{"compound": "scheelite-type yttrium orthovanadate", "method": "PET-OMAD-S (machine-learned potential)", "remark": "without LO-TO splitting", "highest Γ-point phonon frequency [cm-1]": 818, "measured": "highest zone-centre phonon 829 cm⁻¹ (Raman)"}
{"compound": "defect chalcopyrite manganese gallium selenide", "system": "-2.4% (001) biaxial strain", "method": "PET-OMat-S (machine-learned potential)", "remark": "without LO-TO splitting", "highest Γ-point phonon frequency [cm-1]": 238, "measured": "unstrained MnGa2Se4 (I-4): highest zone-centre phonon 255.3 cm⁻¹ (single crystal, 295 K, polarised Raman)"}
{"compound": "Cs2SbOF5", "space_group": "I4mm", "method": "SevenNet-l3i5 (machine-learned potential)", "remark": "without LO-TO splitting", "highest Γ-point phonon frequency [cm-1]": 774}
{"compound": "Zr2SSe2Te", "space_group": "P3m1", "method": "rVV10", "remark": "without LO-TO splitting", "highest Γ-point phonon frequency [cm-1]": 287}
{"compound": "Hg4STe3", "space_group": "R3m", "system": "on the lattice of Cd4STe3", "method": "PET-OMAD-S (machine-learned potential)", "remark": "without LO-TO splitting", "highest Γ-point phonon frequency [cm-1]": 245}
{"compound": "Ag9Li", "space_group": "P4/mmm", "system": "same cell size and shape as Ag9Cu", "method": "GFN1-xTB (tight binding)", "remark": "without LO-TO splitting", "highest Γ-point phonon frequency [cm-1]": 220}
{"compound": "Au2HgGeS2Te2", "space_group": "Fmm2", "method": "DFT (PBEsol)", "remark": "without LO-TO splitting", "highest Γ-point phonon frequency [cm-1]": 302}
{"compound": "Bi2OS2", "space_group": "P4/nmm", "system": "+4.5% [001]/[100] shear strain", "method": "PET-OMat-S+D3(BJ) (machine-learned potential)", "remark": "without LO-TO splitting", "highest Γ-point phonon frequency [cm-1]": 471}
{"compound": "PbCd4Se5", "space_group": "Imm2", "method": "PET-MAD-S 1.6 (machine-learned potential)", "remark": "without LO-TO splitting", "highest Γ-point phonon frequency [cm-1]": 184}
{"compound": "KNa2P", "space_group": "Pmmn", "method": "DFT (r2SCAN)", "remark": "without LO-TO splitting", "highest Γ-point phonon frequency [cm-1]": 235}
{"compound": "Nb4W", "space_group": "I4/m", "system": "+0.75% biaxial strain in the (001) plane", "method": "MACE-MPA-0 (machine-learned potential)", "remark": "without LO-TO splitting", "highest Γ-point phonon frequency [cm-1]": 219}
{"compound": "Ta3Nb5Au2", "space_group": "Amm2", "system": "at 4 GPa", "method": "DFT (r2SCAN)", "remark": "without LO-TO splitting", "highest Γ-point phonon frequency [cm-1]": 229}